Relaxed structures from a DFT study of Fe on Pb's site in PbSe (Fm-3m)

They can include metastable forms and reference structures, such as a clean host or a free molecule. Learned potentials proposed many of the starting structures, and made any amorphous part.

A periodic cell (FePb26Se27, charge +1, atomic moments summing to 4.5 μB), relaxed in r2SCAN+rVV10 with forces of up to 0.11 eV/Å left:
54
Lattice="9.2109 0 -9.2109 0 9.2109 -9.2109 9.2109 9.2109 0" pbc="T T T"
Se 9.183 9.193 -15.87
Pb 6.2 9.203 -15.355
Se 12.254 12.253 -15.39
Se 15.333 15.335 -15.41
Pb 9.256 12.256 -15.327
Pb 12.334 15.334 -15.31
Pb 6.182 6.117 -12.259
Se 9.168 6.121 -12.333
Se 6.124 9.188 -12.319
Se 12.229 9.194 -12.294
Se 9.177 12.239 -12.323
Se 15.32 12.242 -12.33
Pb 6.177 12.284 -12.275
Pb 12.323 12.283 -12.258
Se 12.234 15.336 -12.309
Pb 3.093 9.2 -12.242
Pb 9.246 9.186 -12.235
Pb 9.259 15.338 -12.191
Se 9.183 2.78 -9.255
Se 6.104 6.123 -9.271
Se 15.64 9.206 -9.259
Se 6.119 12.243 -9.267
Se 9.186 15.251 -9.254
Fe 9.248 0.335 -9.248
Pb 6.153 3.067 -9.183
Pb 9.267 6.122 -9.171
Se 12.242 6.127 -9.246
Pb 3.071 6.15 -9.173
Se 9.197 9.074 -9.216
Se 2.637 9.21 -9.243
Pb 6.183 9.183 -9.2
Pb 12.434 9.199 -9.192
Pb 3.126 12.274 -9.179
Se 12.266 12.254 -9.242
Pb 9.26 12.357 -9.181
Pb 6.241 15.343 -9.185
Se 6.126 3.035 -6.194
Pb 0.057 6.147 -6.169
Se 3.036 6.127 -6.187
Se 9.188 6.118 -6.201
Se 6.128 9.189 -6.212
Se 12.243 9.197 -6.196
Se 9.196 12.245 -6.18
Pb 3.129 3.082 -6.099
Pb 6.195 6.131 -6.12
Pb 3.081 9.205 -6.141
Pb 9.255 9.186 -6.135
Pb 6.184 12.272 -6.122
Se 3.03 3.035 -3.094
Pb 0.042 3.053 -3.068
Se 6.109 6.122 -3.124
Pb 3.119 6.135 -3.038
Pb 6.192 9.199 -3.039
Se 9.18 9.191 -2.636

A periodic cell (FePb63Se64, charge +1, atomic moments summing to 4.4 μB), relaxed in r2SCAN+rVV10:
128
Lattice="-12.2813 0 12.2813 0 12.2813 12.2813 -12.2813 12.2813 0" pbc="T T T"
Pb -3.051 3.045 0.025
Pb -9.221 9.219 0.027
Se -12.26 12.285 2.595
Pb -12.247 9.225 3.049
Pb -15.276 12.28 3.05
Pb -6.105 3.076 3.104
Se -3.036 3.062 3.089
Pb -9.173 6.144 3.1
Se -6.11 6.136 3.094
Pb -3.041 6.138 3.1
Se -9.184 9.214 3.089
Pb -6.109 9.207 3.098
Pb -9.227 12.282 3.057
Pb -12.251 15.323 3.102
Se -9.192 12.279 6.143
Pb -9.169 3.074 6.169
Se -6.11 3.066 6.164
Pb -12.249 6.146 6.161
Se -9.181 6.137 6.165
Pb -6.105 6.142 6.168
Se -3.036 6.136 6.164
Pb -15.316 9.202 6.162
Se -12.248 9.217 6.154
Pb -9.175 9.208 6.165
Se -6.108 9.211 6.165
Pb -3.034 9.206 6.173
Pb -18.384 12.279 6.17
Se -15.303 12.279 6.151
Pb -12.245 12.273 6.229
Se -12.25 15.328 6.154
Pb -15.326 15.356 6.165
Pb -12.249 3.039 9.226
Se -9.184 3.062 9.238
Pb -15.324 6.135 9.232
Se -12.25 6.105 9.239
Pb -9.174 6.138 9.236
Se -6.11 6.137 9.239
Pb -18.392 9.203 9.239
Se -15.32 9.206 9.233
Pb -12.247 9.176 9.216
Se -9.178 9.208 9.236
Pb -6.098 9.206 9.239
Se -3.035 9.211 9.238
Se -18.415 12.279 9.248
Pb -15.355 12.273 9.206
Se -12.249 12.269 9.192
Pb -9.149 12.274 9.229
Se -6.09 12.279 9.246
Se -15.319 15.344 9.235
Se -9.184 15.342 9.239
Pb -18.39 15.356 9.229
Pb -12.25 15.371 9.236
Pb -15.322 18.426 9.234
Se -12.251 18.425 9.235
Pb -21.506 12.281 9.277
Pb -2.993 12.28 9.284
Pb -12.247 21.506 9.289
Fe -12.203 0.343 12.3
Se -12.25 2.822 12.301
Pb -18.39 6.15 12.308
Se -15.316 6.118 12.304
Se -9.182 6.115 12.307
Pb -12.244 6.184 12.307
Se -18.401 9.216 12.306
Pb -15.337 9.186 12.307
Se -12.246 9.15 12.306
Pb -9.142 9.19 12.312
Se -6.095 9.22 12.306
Se -21.911 12.295 12.303
Pb -18.335 12.275 12.307
Se -15.374 12.272 12.303
Pb -12.209 12.291 12.316
Se -9.134 12.275 12.303
Pb -6.061 12.273 12.306
Se -2.685 12.293 12.302
Pb -21.445 15.338 12.306
Se -18.398 15.334 12.305
Se -12.246 15.266 12.305
Se -6.097 15.33 12.304
Pb -15.316 15.367 12.305
Pb -9.168 15.363 12.31
Pb -18.376 18.428 12.308
Se -15.321 18.421 12.304
Se -9.178 18.431 12.307
Pb -12.246 18.469 12.306
Pb -15.267 21.511 12.307
Se -12.25 21.458 12.303
Se -12.249 6.107 15.372
Se -15.318 9.208 15.376
Pb -12.244 9.175 15.404
Se -9.179 9.209 15.377
Se -18.42 12.279 15.364
Pb -15.337 12.274 15.393
Se -12.251 12.271 15.42
Pb -9.127 12.273 15.409
Se -6.092 12.28 15.354
Se -21.466 15.342 15.371
Se -15.316 15.342 15.371
Se -9.184 15.342 15.372
Pb -18.387 15.353 15.384
Pb -12.246 15.372 15.378
Pb -21.453 18.419 15.383
Se -18.389 18.418 15.375
Pb -15.32 18.423 15.378
Se -12.248 18.429 15.376
Pb -18.378 21.484 15.38
Se -15.314 21.492 15.372
Pb -18.385 12.28 18.448
Pb -12.245 12.272 18.395
Se -18.391 15.348 18.445
Pb -15.326 15.352 18.446
Se -21.462 18.417 18.448
Pb -18.387 18.422 18.448
Se -15.318 18.417 18.444
Se -18.389 21.493 18.447
Se -12.248 9.219 18.455
Se -15.309 12.279 18.453
Se -9.2 12.279 18.458
Se -12.251 15.329 18.453
Pb -21.452 15.352 18.45
Pb -24.53 18.426 18.455
Pb -21.456 21.485 18.457
Se -15.318 15.344 21.518
Pb -18.389 15.353 21.51
Pb -21.457 18.423 21.519
Se -18.392 18.417 21.519
Se -21.463 21.493 21.523
Se -12.259 12.284 21.998

A periodic cell (FePb26Se27, charge +1, atomic moments summing to 4.5 μB), relaxed in r2SCAN+rVV10:
54
Lattice="9.2109 0 -9.2109 0 9.2109 -9.2109 9.2109 9.2109 0" pbc="T T T"
Se 9.217 9.21 -15.467
Pb 9.235 6.171 -15.356
Se 12.283 12.268 -15.367
Se 15.358 15.356 -15.395
Pb 9.224 12.265 -15.338
Pb 12.311 15.344 -15.342
Pb 9.196 9.214 -12.431
Se 9.188 6.139 -12.293
Se 6.136 9.21 -12.289
Se 12.272 9.211 -12.286
Se 9.194 12.283 -12.292
Pb 12.286 12.297 -12.287
Se 15.336 12.263 -12.299
Pb 15.359 15.341 -12.291
Se 12.253 15.353 -12.288
Pb 9.222 15.342 -12.244
Se 9.212 2.682 -9.236
Pb 6.168 3.064 -9.218
Se 12.259 6.147 -9.229
Pb 3.06 6.155 -9.201
Se 6.148 6.152 -9.246
Pb 9.243 6.212 -9.203
Se 9.227 9.148 -9.18
Se 2.586 9.193 -9.238
Pb 6.205 9.216 -9.238
Pb 12.313 9.219 -9.211
Se 15.797 9.196 -9.234
Pb 3.075 12.268 -9.213
Se 6.152 12.263 -9.246
Se 12.275 12.257 -9.224
Pb 9.23 12.463 -9.212
Pb 6.204 15.362 -9.21
Se 9.204 15.479 -9.239
Se 6.154 3.055 -6.177
Se 3.064 6.144 -6.167
Se 9.215 6.141 -6.181
Pb 3.045 9.21 -6.166
Se 6.168 9.209 -6.176
Pb 9.223 9.215 -6.191
Se 12.287 9.213 -6.173
Pb 15.385 9.209 -6.175
Pb 6.154 12.287 -6.153
Se 9.224 12.272 -6.17
Pb 3.101 3.091 -6.138
Pb 6.167 6.144 -6.139
Pb 0.001 3.091 -3.091
Se 3.051 3.052 -3.074
Pb 6.137 3.087 -3.097
Pb 3.086 6.135 -3.065
Se 6.123 6.138 -3.092
Pb 6.112 9.206 -3.091
Pb 12.27 9.207 -3.084
Se 9.206 9.221 -2.779
Fe 9.228 9.441 -0.279

A periodic cell (FePb63Se64, charge +1, atomic moments summing to 4.4 μB), relaxed in r2SCAN+rVV10 with forces of up to 0.13 eV/Å left:
128
Lattice="-12.2813 0 12.2813 0 12.2813 12.2813 -12.2813 12.2813 0" pbc="T T T"
Pb -12.273 9.25 3.036
Pb -6.128 3.083 3.079
Se -3.055 3.072 3.07
Se -6.132 6.148 3.073
Pb -9.204 6.161 3.082
Se -9.207 9.224 3.074
Pb -15.293 12.291 3.055
Se -12.273 12.295 3.06
Pb -9.257 12.29 3.055
Pb -12.274 15.33 3.083
Pb -12.275 12.293 6.045
Pb -6.136 0.005 6.139
Pb -9.201 3.088 6.146
Se -6.135 3.075 6.147
Pb -3.065 3.09 6.14
Se -9.207 6.149 6.149
Pb -12.275 6.166 6.128
Pb -6.133 6.157 6.143
Se -3.06 6.15 6.148
Pb -15.346 9.214 6.141
Se -12.274 9.219 6.135
Pb -9.204 9.219 6.14
Se -6.133 9.224 6.147
Se -15.329 12.291 6.136
Se -9.199 12.291 6.131
Se -12.273 15.356 6.127
Pb -12.275 3.113 9.177
Se -9.211 3.072 9.221
Pb -6.136 3.087 9.211
Pb -15.348 6.149 9.209
Se -12.275 6.135 9.227
Se -6.135 6.148 9.224
Pb -9.203 6.152 9.212
Pb -3.066 6.158 9.209
Pb -18.418 9.217 9.213
Se -15.343 9.22 9.221
Pb -12.276 9.222 9.188
Se -9.205 9.221 9.218
Pb -6.132 9.219 9.213
Se -3.057 9.227 9.219
Se -18.422 12.291 9.249
Pb -15.36 12.292 9.17
Pb -9.209 12.29 9.184
Se -6.117 12.29 9.238
Se -15.343 15.361 9.216
Pb -12.279 15.371 9.197
Se -9.208 15.359 9.216
Se -12.276 18.445 9.212
Pb -12.274 21.488 9.242
Pb -21.501 12.292 9.257
Se -12.271 12.287 9.275
Pb -3.054 12.292 9.26
Fe -12.277 0.316 11.968
Pb -12.286 12.324 12.227
Se -12.272 2.809 12.251
Se -15.334 6.107 12.286
Se -9.217 6.105 12.287
Pb -18.411 6.162 12.291
Pb -12.275 6.2 12.282
Pb -6.137 6.156 12.291
Se -18.419 9.23 12.287
Pb -15.362 9.185 12.288
Se -12.274 9.157 12.29
Pb -9.188 9.178 12.292
Se -6.132 9.227 12.287
Se -22.065 12.283 12.305
Pb -18.331 12.292 12.288
Se -15.396 12.278 12.305
Se -9.16 12.281 12.294
Pb -6.236 12.293 12.287
Se -2.471 12.283 12.306
Pb -21.491 15.324 12.285
Se -18.425 15.334 12.285
Se -12.274 15.303 12.282
Se -6.124 15.338 12.284
Pb -3.058 15.325 12.288
Pb -15.35 15.398 12.284
Pb -9.2 15.398 12.288
Se -15.349 18.445 12.286
Se -9.202 18.445 12.289
Pb -12.275 18.504 12.283
Pb -15.296 21.524 12.289
Se -12.271 21.527 12.278
Pb -9.255 21.524 12.287
Se -6.124 12.288 15.348
Se -21.492 15.351 15.35
Pb -15.34 6.146 15.362
Se -12.273 6.13 15.352
Pb -18.419 9.221 15.361
Se -15.341 9.219 15.356
Pb -12.271 9.198 15.372
Se -9.204 9.217 15.358
Se -18.419 12.288 15.35
Pb -15.36 12.288 15.389
Se -12.276 12.282 15.44
Pb -9.18 12.287 15.408
Pb -18.418 15.36 15.359
Se -15.342 15.355 15.355
Pb -12.272 15.384 15.355
Se -9.206 15.358 15.354
Pb -21.486 18.422 15.364
Se -18.414 18.427 15.354
Pb -15.34 18.437 15.361
Se -12.272 18.434 15.369
Pb -18.408 21.498 15.362
Se -15.339 21.504 15.357
Pb -12.276 6.163 18.406
Pb -15.344 9.222 18.43
Se -12.273 9.227 18.432
Pb -18.414 12.286 18.417
Pb -12.276 12.295 18.36
Se -12.274 15.349 18.425
Pb -21.486 15.365 18.422
Se -18.414 15.354 18.426
Pb -15.346 15.363 18.425
Se -21.488 18.431 18.431
Pb -18.414 18.434 18.424
Se -15.342 18.429 18.43
Pb -21.484 21.497 18.432
Se -18.416 21.502 18.429
Se -15.331 12.291 18.48
Se -9.211 12.29 18.471
Pb -18.416 15.364 21.492
Se -15.338 15.352 21.503
Pb -21.486 18.435 21.495
Se -18.415 18.43 21.505
Se -21.49 21.508 21.5
Se -12.272 12.317 21.794

A periodic cell (FePb26Se27, charge +1, net moment 5 μB), relaxed in HSE06:
54
Lattice="9.2109 0 -9.2109 0 9.2109 -9.2109 9.2109 9.2109 0" pbc="T T T"
Pb 12.301 12.288 -18.366
Pb 15.403 15.43 -18.377
Se 9.246 9.206 -15.619
Se 12.246 12.281 -15.391
Se 15.328 15.349 -15.422
Pb 6.164 9.218 -15.336
Pb 9.277 12.289 -15.341
Pb 12.356 15.354 -15.286
Se 9.159 12.267 -12.356
Se 9.158 6.129 -12.35
Pb 3.097 9.218 -12.268
Se 6.078 9.2 -12.349
Pb 9.234 9.22 -12.3
Se 12.231 9.203 -12.298
Se 15.301 12.257 -12.337
Se 12.216 15.349 -12.309
Pb 6.189 6.142 -12.244
Pb 6.191 12.294 -12.242
Pb 12.334 12.288 -12.236
Pb 9.267 15.431 -12.24
Se 9.14 2.377 -9.288
Se 6.077 6.13 -9.268
Se 9.09 9.225 -9.338
Se 6.072 12.266 -9.268
Se 9.14 16.037 -9.288
Pb 6.195 3.005 -9.166
Pb 3.099 6.146 -9.155
Se 12.186 6.139 -9.244
Pb 9.251 6.274 -9.179
Se 2.808 9.206 -9.181
Pb 6.128 9.219 -9.198
Pb 12.367 9.216 -9.167
Se 15.237 9.205 -9.231
Pb 9.255 12.186 -9.176
Se 12.189 12.271 -9.243
Fe 0.375 9.207 -8.841
Se 6.117 3.055 -6.21
Se 3.035 6.132 -6.181
Se 9.182 6.138 -6.242
Se 6.128 9.203 -6.194
Se 9.183 12.272 -6.239
Pb 3.146 3.084 -6.075
Pb 0.065 6.146 -6.12
Pb 6.195 6.149 -6.096
Pb 9.263 9.216 -6.064
Se 12.277 9.206 -6.149
Pb 6.194 12.288 -6.098
Pb 3.183 9.219 -6.037
Se 9.196 9.205 -3.191
Se 3.006 3.056 -3.099
Se 6.09 6.141 -3.126
Pb 0.056 3.006 -3.026
Pb 3.126 6.149 -3.025
Pb 6.222 9.219 -3.001

A periodic cell (FePb26Se27, net moment 4 μB), relaxed in HSE06:
54
Lattice="9.2109 0 -9.2109 0 9.2109 -9.2109 9.2109 9.2109 0" pbc="T T T"
Pb 12.3 12.272 -18.37
Pb 15.444 15.425 -18.377
Se 9.19 9.204 -15.518
Se 12.234 12.28 -15.403
Se 15.31 15.344 -15.424
Pb 6.205 9.218 -15.344
Pb 9.273 12.273 -15.343
Pb 12.34 15.368 -15.303
Se 6.074 9.199 -12.351
Se 9.151 6.128 -12.33
Pb 9.233 9.222 -12.3
Se 12.226 9.201 -12.335
Se 9.152 12.266 -12.339
Se 15.293 12.261 -12.344
Se 12.214 15.344 -12.328
Pb 6.196 6.149 -12.236
Pb 12.331 6.154 -12.232
Pb 3.088 9.218 -12.226
Pb 6.198 12.285 -12.234
Pb 12.329 12.282 -12.232
Pb 9.266 15.425 -12.199
Se 9.163 2.502 -9.265
Se 6.096 6.129 -9.275
Se 12.195 6.141 -9.26
Se 9.119 9.234 -9.309
Se 15.263 9.204 -9.25
Se 6.087 12.264 -9.275
Se 12.198 12.268 -9.258
Se 9.163 15.893 -9.264
Pb 6.242 3.008 -9.166
Pb 3.103 6.166 -9.159
Pb 9.26 6.291 -9.171
Se 2.91 9.204 -9.236
Pb 6.129 9.22 -9.199
Pb 12.362 9.219 -9.161
Pb 9.267 12.21 -9.164
Fe 0.334 9.201 -8.884
Se 6.098 3.058 -6.213
Se 3.023 6.127 -6.193
Se 9.167 6.141 -6.232
Se 6.09 9.201 -6.198
Se 12.244 9.203 -6.181
Se 9.167 12.27 -6.229
Pb 3.13 3.071 -6.091
Pb 0.062 6.166 -6.117
Pb 6.2 6.154 -6.102
Pb 3.142 9.219 -6.08
Pb 9.269 9.219 -6.069
Pb 6.199 12.282 -6.104
Se 9.175 9.204 -3.167
Se 3.003 3.058 -3.118
Se 6.084 6.135 -3.131
Pb 0.056 3.01 -2.98
Pb 6.209 9.218 -3.014

A periodic cell (FePb26Se27, charge +4), relaxed in HSE06:
54
Lattice="9.2109 0 -9.2109 0 9.2109 -9.2109 9.2109 9.2109 0" pbc="T T T"
Fe 9.22 9.216 -18.413
Pb 15.447 15.445 -18.385
Se 9.196 9.209 -15.81
Pb 9.213 6.21 -15.392
Pb 12.203 9.222 -15.434
Pb 15.329 12.288 -15.355
Se 15.371 15.368 -15.367
Pb 6.159 9.222 -15.343
Se 12.293 12.287 -15.333
Se 9.205 6.162 -12.263
Pb 3.081 9.221 -12.261
Se 6.168 9.217 -12.266
Pb 9.25 9.225 -12.262
Se 12.304 9.219 -12.277
Pb 6.159 12.314 -12.263
Pb 12.283 12.29 -12.297
Se 15.369 12.274 -12.269
Se 12.266 15.367 -12.262
Pb 6.182 6.147 -12.24
Pb 15.458 9.223 -12.171
Se 9.213 12.271 -12.226
Pb 9.249 15.446 -12.18
Se 9.224 2.537 -9.199
Pb 6.188 3.027 -9.202
Pb 3.034 6.212 -9.207
Se 6.162 6.162 -9.22
Pb 9.237 6.237 -9.184
Se 12.243 6.161 -9.193
Se 2.62 9.209 -9.22
Pb 6.155 9.225 -9.171
Se 9.223 9.222 -9.199
Pb 12.302 9.221 -9.224
Se 15.81 9.226 -9.184
Pb 9.198 12.218 -9.224
Se 6.199 12.274 -9.211
Se 12.281 12.272 -9.186
Se 9.216 15.893 -9.205
Pb 9.185 2.997 -6.234
Se 9.225 6.164 -6.175
Pb 12.252 12.296 -6.169
Se 6.174 3.069 -6.141
Pb 12.274 6.133 -6.147
Se 3.07 6.158 -6.135
Pb 6.151 6.155 -6.112
Se 6.132 9.218 -6.13
Pb 9.199 9.222 -6.125
Se 12.269 9.216 -6.139
Se 9.233 12.272 -6.137
Se 6.145 6.149 -3.073
Pb 3.104 6.156 -3.055
Pb 0.011 3.029 -3.019
Se 3.069 3.067 -3.036
Se 9.244 9.226 -2.602
Pb 2.983 2.996 -0.023

A periodic cell (FePb26Se27, charge +4, net moment 4 μB), relaxed in HSE06:
54
Lattice="9.2109 0 -9.2109 0 9.2109 -9.2109 9.2109 9.2109 0" pbc="T T T"
Fe 9.222 9.218 -18.411
Pb 15.426 15.411 -18.375
Se 9.22 9.211 -15.689
Pb 9.217 6.178 -15.355
Pb 12.254 9.214 -15.378
Pb 15.319 12.266 -15.357
Pb 6.133 9.222 -15.319
Se 12.281 12.307 -15.346
Se 15.346 15.344 -15.338
Se 9.227 6.152 -12.275
Pb 12.327 6.177 -12.262
Pb 3.102 9.222 -12.289
Se 6.16 9.221 -12.266
Pb 9.238 9.226 -12.311
Pb 6.149 12.278 -12.275
Pb 12.281 12.267 -12.309
Se 15.375 12.304 -12.262
Se 12.298 15.344 -12.283
Pb 6.189 6.181 -12.235
Se 12.261 9.219 -12.242
Pb 15.404 9.231 -12.23
Se 9.227 12.283 -12.246
Pb 9.259 15.411 -12.204
Se 9.222 2.618 -9.201
Pb 6.157 3.055 -9.206
Pb 3.067 6.179 -9.202
Se 6.148 6.155 -9.199
Pb 9.242 6.216 -9.179
Se 12.264 6.154 -9.205
Se 2.732 9.211 -9.198
Pb 6.109 9.225 -9.184
Se 9.22 9.222 -9.201
Pb 12.344 9.219 -9.214
Se 15.701 9.225 -9.207
Pb 9.194 12.234 -9.228
Se 6.178 12.283 -9.199
Se 12.294 12.282 -9.205
Se 9.216 15.815 -9.204
Pb 9.177 3.03 -6.207
Se 9.213 6.154 -6.156
Se 6.175 9.217 -6.165
Pb 12.246 12.262 -6.173
Se 6.142 3.092 -6.12
Se 3.065 6.132 -6.141
Pb 6.155 6.176 -6.1
Pb 12.285 6.167 -6.134
Pb 9.208 9.219 -6.081
Se 12.276 9.215 -6.141
Se 9.213 12.284 -6.127
Pb 0.008 3.056 -3.053
Se 3.093 3.093 -3.065
Se 6.159 6.13 -3.057
Se 9.218 9.225 -2.72
Pb 3.006 3.03 -0.032

A periodic cell (FePb26Se27, charge -2), relaxed in HSE06:
54
Lattice="9.2109 0 -9.2109 0 9.2109 -9.2109 9.2109 9.2109 0" pbc="T T T"
Pb 6.16 9.215 -15.357
Pb 9.206 12.271 -15.354
Se 12.267 12.254 -15.372
Pb 9.233 6.225 -15.341
Pb 12.23 9.176 -15.334
Se 15.353 15.338 -15.346
Se 9.196 9.245 -15.248
Se 12.407 15.184 -12.379
Pb 6.21 6.135 -12.286
Se 9.251 6.124 -12.305
Se 12.319 9.15 -12.331
Se 6.193 9.192 -12.273
Pb 9.178 9.239 -12.304
Pb 12.279 12.199 -12.283
Pb 6.152 12.26 -12.257
Se 9.236 12.291 -12.251
Se 15.37 12.269 -12.263
Pb 9.235 3.114 -12.197
Pb 15.319 9.185 -12.229
Pb 9.35 15.495 -12.137
Pb 12.144 18.203 -12.135
Fe 10.114 17.683 -10.241
Pb 12.175 15.428 -9.305
Pb 6.153 3.053 -9.201
Pb 12.191 3.067 -9.234
Se 9.182 3.207 -9.183
Se 6.146 6.144 -9.196
Pb 9.186 6.12 -9.185
Se 12.309 6.099 -9.239
Pb 15.353 6.211 -9.227
Pb 6.119 9.221 -9.227
Pb 12.302 9.218 -9.179
Se 15.235 9.237 -9.192
Se 6.096 12.325 -9.202
Pb 9.188 12.316 -9.192
Se 12.25 12.282 -9.233
Se 9.217 15.624 -9.185
Se 2.934 9.213 -9.149
Se 9.083 9.366 -9.112
Se 3.071 6.093 -6.168
Se 9.211 6.149 -6.159
Pb 12.284 6.125 -6.199
Pb 9.224 9.23 -6.15
Se 12.271 9.179 -6.193
Se 6.127 3.082 -6.126
Pb 6.158 6.169 -6.137
Se 6.103 9.214 -6.109
Pb 12.26 12.247 -6.135
Pb 6.144 12.269 -6.134
Se 9.206 12.328 -6.103
Se 3.074 3.012 -3.077
Pb 3.103 6.093 -3.092
Se 6.173 6.112 -3.05
Se 9.114 9.289 -3.01

A periodic cell (FePb26Se27, charge -2, net moment 2 μB), relaxed in HSE06 with forces of up to 0.15 eV/Å left:
54
Lattice="9.2109 0 -9.2109 0 9.2109 -9.2109 9.2109 9.2109 0" pbc="T T T"
Pb 9.209 6.202 -15.382
Pb 6.188 9.219 -15.387
Se 12.267 12.263 -15.357
Pb 12.276 15.33 -15.358
Se 9.196 9.234 -15.279
Pb 12.241 9.192 -15.335
Pb 15.348 12.272 -15.342
Se 15.339 15.357 -15.338
Pb 6.157 6.133 -12.274
Se 9.221 6.16 -12.275
Se 6.149 9.212 -12.276
Pb 9.188 9.215 -12.329
Se 12.274 9.196 -12.299
Pb 6.141 12.28 -12.258
Se 9.21 12.311 -12.26
Pb 12.284 12.256 -12.277
Se 15.353 12.286 -12.272
Pb 9.234 15.334 -12.258
Se 12.307 15.321 -12.294
Pb 9.215 3.096 -12.219
Pb 15.315 9.201 -12.239
Pb 12.24 18.374 -12.216
Fe 10.014 17.811 -10.163
Pb 6.184 3.034 -9.191
Pb 12.218 3.035 -9.214
Se 9.192 3.161 -9.193
Se 6.139 6.148 -9.194
Pb 9.213 6.078 -9.205
Se 12.289 6.097 -9.215
Pb 15.388 6.186 -9.201
Se 3.001 9.162 -9.16
Pb 6.181 9.22 -9.234
Pb 12.329 9.188 -9.179
Se 15.279 9.215 -9.199
Se 9.135 9.32 -9.162
Se 6.124 12.303 -9.197
Pb 9.21 12.3 -9.195
Se 12.266 12.251 -9.209
Pb 12.303 15.288 -9.187
Se 9.235 15.565 -9.214
Pb 9.199 3.05 -6.171
Pb 9.237 9.231 -6.213
Se 12.272 9.186 -6.158
Se 6.121 3.075 -6.125
Se 3.063 6.12 -6.138
Pb 6.15 6.155 -6.125
Se 9.207 6.16 -6.131
Se 6.107 9.212 -6.113
Se 9.19 12.318 -6.123
Pb 12.267 12.26 -6.128
Se 3.062 3.057 -3.068
Pb 3.07 6.126 -3.057
Se 6.144 6.145 -3.05
Se 9.115 9.265 -3.078

A periodic cell (FePb26Se27, charge +4, net moment 2 μB), relaxed in HSE06:
54
Lattice="9.2109 0 -9.2109 0 9.2109 -9.2109 9.2109 9.2109 0" pbc="T T T"
Pb 15.404 15.394 -18.405
Se 9.237 9.216 -15.704
Pb 6.153 9.213 -15.359
Pb 15.34 12.293 -15.364
Pb 12.291 15.336 -15.351
Se 15.362 15.392 -15.386
Se 12.295 12.268 -15.347
Pb 9.207 3.051 -12.256
Pb 6.155 6.126 -12.267
Se 9.197 6.142 -12.284
Se 6.09 9.206 -12.32
Pb 9.218 9.211 -12.344
Pb 15.378 9.21 -12.25
Se 9.211 12.252 -12.266
Pb 12.278 12.284 -12.301
Se 15.354 12.259 -12.276
Se 12.248 15.374 -12.278
Se 12.22 9.204 -12.242
Pb 9.233 15.388 -12.236
Se 9.219 2.608 -9.214
Pb 6.171 3.053 -9.214
Se 6.148 6.149 -9.224
Pb 9.226 6.217 -9.203
Se 12.256 6.179 -9.22
Se 2.727 9.216 -9.213
Pb 6.073 9.213 -9.208
Se 9.217 9.214 -9.217
Pb 12.341 9.213 -9.222
Se 15.711 9.204 -9.222
Se 6.169 12.24 -9.213
Pb 9.206 12.219 -9.227
Se 12.277 12.271 -9.21
Pb 12.259 15.371 -9.213
Se 9.213 15.808 -9.223
Se 6.171 3.046 -6.154
Pb 9.195 3.037 -6.196
Pb 0.009 6.161 -6.169
Se 3.068 6.162 -6.154
Se 9.212 6.171 -6.167
Pb 3.052 9.213 -6.176
Se 6.209 9.215 -6.198
Pb 12.271 12.299 -6.16
Pb 6.151 6.138 -6.132
Pb 9.213 9.216 -6.079
Se 12.336 9.213 -6.12
Se 9.225 12.279 -6.149
Pb 6.136 3.086 -3.077
Pb 3.091 6.131 -3.066
Se 6.125 6.152 -3.085
Pb 12.277 9.211 -3.072
Se 3.06 3.03 -3.045
Se 9.191 9.203 -2.734
Pb 3.026 3.031 -0.024
Fe 9.21 9.209 -0.001

A periodic cell (FePb26Se27, charge -2, net moment 2 μB), relaxed in HSE06:
54
Lattice="9.2109 0 -9.2109 0 9.2109 -9.2109 9.2109 9.2109 0" pbc="T T T"
Pb 12.306 12.283 -18.379
Pb 15.444 15.416 -18.379
Fe 9.525 9.236 -18.114
Se 9.211 9.209 -15.535
Se 12.239 12.272 -15.4
Se 15.32 15.357 -15.416
Pb 6.207 9.212 -15.343
Pb 9.261 12.283 -15.334
Pb 12.342 15.353 -15.299
Se 6.079 9.212 -12.35
Se 9.151 6.129 -12.339
Pb 9.232 9.209 -12.314
Se 12.224 9.21 -12.319
Se 9.148 12.265 -12.34
Se 15.291 12.265 -12.346
Se 12.222 15.358 -12.321
Pb 6.183 6.131 -12.245
Pb 12.32 6.145 -12.234
Pb 3.089 9.213 -12.221
Pb 6.182 12.299 -12.249
Pb 12.32 12.291 -12.235
Pb 9.262 15.415 -12.196
Se 9.174 2.541 -9.251
Se 6.089 6.134 -9.277
Se 12.212 6.155 -9.251
Se 9.127 9.193 -9.301
Se 15.302 9.2 -9.271
Se 6.089 12.267 -9.278
Se 12.203 12.271 -9.253
Se 9.163 15.922 -9.264
Pb 6.229 3.013 -9.18
Pb 3.086 6.162 -9.16
Pb 9.254 6.189 -9.176
Se 2.893 9.217 -9.217
Pb 6.112 9.208 -9.199
Pb 12.371 9.215 -9.152
Pb 9.252 12.193 -9.178
Se 6.106 3.06 -6.212
Se 3.034 6.145 -6.185
Se 9.179 6.153 -6.217
Se 6.112 9.209 -6.202
Se 12.261 9.203 -6.167
Se 9.175 12.271 -6.224
Pb 3.127 3.073 -6.093
Pb 6.199 6.141 -6.11
Pb 0.061 6.156 -6.133
Pb 3.151 9.217 -6.071
Pb 9.279 9.214 -6.061
Pb 6.194 12.288 -6.107
Se 3.005 3.063 -3.111
Se 6.083 6.148 -3.134
Se 9.156 9.197 -3.13
Pb 0.038 3.011 -2.991
Pb 6.192 9.21 -3.027
